Simulation summary

Calculations on 3R-MoS2 (R3m, no. 160) (under uniaxial strain of -1% in the [0001] direction) with DFT-LDA yield a volume of 16.7 Å³ per atom. In the lab, unstrained MoS2 (R3m) shows a volume of 17.73 Å³/atom (diffraction).